Calculations on Au with GGA-PBE yield an elastic constant C44 of 29.36 GPa. In the lab, it shows a C44 of 42.4 GPa (fcc, single crystal, 300 K). With SevenNet-0 (machine-learned potential), we obtain for Au₅CoSn₆ (P3̄m1) an elastic constant C44 of 17.33 GPa. With PET-OMat-S (machine-learned potential), we obtain for CoPtAl₂ (P4/mmm) an elastic constant C44 of 99.53 GPa and a Poisson's ratio (Hill average) of 0.381. With PET-OMat-S (machine-learned potential), we obtain for Y₂NiSi₃ (P6̄m2) an elastic constant C44 of 61.00 GPa, a Poisson's ratio (Hill average) of 0.295, a longitudinal speed of sound in a polycrystal of 5.647 km/s, a transverse speed of sound in a polycrystal of 3.043 km/s and an elastic Debye temperature of 382.4 K. Calculations on ilmenite-type ZnSnO₃ with rigid-ion Morse (force field) yield an elastic constant C44 of 40.37 GPa. Calculations on Ni₄InSi (P6̄m2) with SevenNet-l3i5 (machine-learned potential) yield an elastic constant C44 of 17.44 GPa. With DFT-LDA, we obtain for zinc-blende CdSe (F4̄3m) an elastic constant C44 of 24.09 GPa. Calculations on Ta₂NbMoP₄ (P3m1) with PET-OMat-S (machine-learned potential) yield an elastic constant C44 of 183.9 GPa, a Poisson's ratio (Hill average) of 0.237, a longitudinal speed of sound in a polycrystal of 6.344 km/s, a transverse speed of sound in a polycrystal of 3.723 km/s and an elastic Debye temperature of 491.6 K. With PET-OMat-S (machine-learned potential), we obtain for InBP₂ (P4̄m2) an elastic constant C44 of 67.73 GPa, a Poisson's ratio (Hill average) of 0.282, a Vickers hardness (empirical estimate) of 7.149 GPa, a longitudinal speed of sound in a polycrystal of 6.011 km/s, a transverse speed of sound in a polycrystal of 3.312 km/s and an elastic Debye temperature of 419.0 K. With PET-OMAD-S (machine-learned potential), we obtain for Y₃InGa₂N₆ (P3m1) an elastic constant C44 of 37.18 GPa. Calculations on In2AlSbAs2 (I-4m2) with DFT-LDA yield an elastic constant C44 of 35.28 GPa, a Poisson's ratio (Hill average) of 0.288, a Vickers hardness (empirical estimate) of 4.228 GPa, a longitudinal speed of sound in a polycrystal of 4.212 km/s, a transverse speed of sound in a polycrystal of 2.297 km/s and an elastic Debye temperature of 252.6 K. Calculations on Ba₂CrNiO₆ (P4/mmm) with PET-OMat-S (machine-learned potential) (remark: doubtful: it relaxed to a cell whose proportions differ from the given one's by over 8%) yield an elastic constant C44 of 79.84 GPa. Calculations on Sr₂ScTaO₆ (P4/mmm) with SevenNet-0 (machine-learned potential) yield an elastic constant C44 of 62.85 GPa. With PET-OMat-S (machine-learned potential), we obtain for Al₃Sb₂As (I4̄m2) an elastic constant C44 of 40.24 GPa. With PET-MAD-S 1.6 (machine-learned potential), we obtain for Sc₃GaN₄ (I4/mmm) an elastic constant C44 of 160.7 GPa, a Poisson's ratio (Hill average) of 0.207, a longitudinal speed of sound in a polycrystal of 8.933 km/s, a transverse speed of sound in a polycrystal of 5.431 km/s and an elastic Debye temperature of 805.0 K. With MACE-MPA-0 (machine-learned potential), we obtain for Sr₂HfZrO₆ (P4/mmm) an elastic constant C44 of 77.45 GPa, a Poisson's ratio (Hill average) of 0.255, a longitudinal speed of sound in a polycrystal of 6.771 km/s, a transverse speed of sound in a polycrystal of 3.881 km/s and an elastic Debye temperature of 526.6 K. With SevenNet-0 (machine-learned potential), we obtain for B₆AsSb₅ (P3m1) an elastic constant C44 of 38.82 GPa, a Poisson's ratio (Hill average) of 0.335, a Vickers hardness (empirical estimate) of 6.643 GPa, a longitudinal speed of sound in a polycrystal of 5.497 km/s, a transverse speed of sound in a polycrystal of 2.736 km/s and an elastic Debye temperature of 351.2 K. Calculations on Y₂Sc₃GaN₆ (P3m1) with SevenNet-l3i5 (machine-learned potential) yield an elastic constant C44 of 98.35 GPa, a Poisson's ratio (Hill average) of 0.269, a longitudinal speed of sound in a polycrystal of 7.735 km/s, a transverse speed of sound in a polycrystal of 4.349 km/s and an elastic Debye temperature of 623.7 K. With PET-OMAD-S (machine-learned potential), we obtain for L10 PtZn an elastic constant C44 of 80.13 GPa. Calculations on BaAl2TiO6 (P4/mmm) with MACE-MPA-0 (machine-learned potential) yield an elastic constant C44 of 64.65 GPa, a Poisson's ratio (Hill average) of 0.295, a longitudinal speed of sound in a polycrystal of 7.312 km/s, a transverse speed of sound in a polycrystal of 3.940 km/s and an elastic Debye temperature of 595.1 K. Calculations on Cu₂RhCoAl₄ (P4/mmm) with SevenNet-l3i5 (machine-learned potential) yield an elastic constant C44 of 69.16 GPa. Calculations on Ti₅AlSiC₃ (R3m) with SevenNet-l3i5 (machine-learned potential) yield an elastic constant C44 of 83.23 GPa, a Poisson's ratio (Hill average) of 0.269, a longitudinal speed of sound in a polycrystal of 8.055 km/s, a transverse speed of sound in a polycrystal of 4.528 km/s and an elastic Debye temperature of 639.6 K. Calculations on LiAgClBr (P4/mmm) with MACE-MPA-0 (machine-learned potential) yield an elastic constant C44 of 10.55 GPa. Calculations on W with vdW-DF-cx yield an elastic constant C44 of 155.6 GPa, a Poisson's ratio (Hill average) of 0.292, a longitudinal speed of sound in a polycrystal of 5.315 km/s, a transverse speed of sound in a polycrystal of 2.882 km/s and an elastic Debye temperature of 380.8 K. Measurements on W (Im-3m) find a C44 of 151.4 GPa (bcc, single crystal, 298 K), a Poisson's ratio of 0.28 (bulk), a longitudinal speed of sound of 5320 m/s (293 K), a transverse speed of sound of 2.909 km/s (cubic, 0 K) and a Debye temperature of 400 K (compiled low-temperature limit). Calculations on Mg4TiSiO8 (F-43m) with GGA-PBEsol yield an elastic constant C44 of 101.0 GPa, a Poisson's ratio (Hill average) of 0.266, a longitudinal speed of sound in a polycrystal of 9.018 km/s, a transverse speed of sound in a polycrystal of 5.091 km/s and an elastic Debye temperature of 783.0 K. Calculations on 2H-SiC (P63mc) (started as wurtzite) with non-SCC DFTB (tight binding) yield an elastic constant C44 of 163.2 GPa and an energy relative to the P63mc structure of 10.78 meV/atom. Calculations on AgAu₂N (P4/mmm) with PET-OMat-S (machine-learned potential) yield an elastic constant C44 of 5.35 GPa and a Poisson's ratio (Hill average) of 0.411. With SevenNet-l3i5 (machine-learned potential), we obtain for BaSrRu2O6 (P4/mmm) an elastic constant C44 of 63.04 GPa, a Poisson's ratio (Hill average) of 0.329, a longitudinal speed of sound in a polycrystal of 6.048 km/s, a transverse speed of sound in a polycrystal of 3.051 km/s and an elastic Debye temperature of 432.8 K. With SevenNet-0+D3(BJ) (machine-learned potential), we obtain for In2SeS (P-6m2) an elastic constant C44 of 8.58 GPa. With PET-MAD-S 1.6 (machine-learned potential), we obtain for Cd₂AsI (R3̄m) an elastic constant C44 of 11.71 GPa, a Poisson's ratio (Hill average) of 0.347, a longitudinal speed of sound in a polycrystal of 3.117 km/s, a transverse speed of sound in a polycrystal of 1.509 km/s and an elastic Debye temperature of 168.5 K. With SevenNet-l3i5 (machine-learned potential), we obtain for In₃As₂Sb (P3m1) an elastic constant C44 of 15.58 GPa, a Poisson's ratio (Hill average) of 0.324, a Vickers hardness (empirical estimate) of 2.606 GPa, a longitudinal speed of sound in a polycrystal of 3.523 km/s, a transverse speed of sound in a polycrystal of 1.799 km/s and an elastic Debye temperature of 189.1 K. With PET-OMat-S+D3(BJ) (machine-learned potential), we obtain for ZnHgI₄ (P4̄m2) an elastic constant C44 of 8.31 GPa.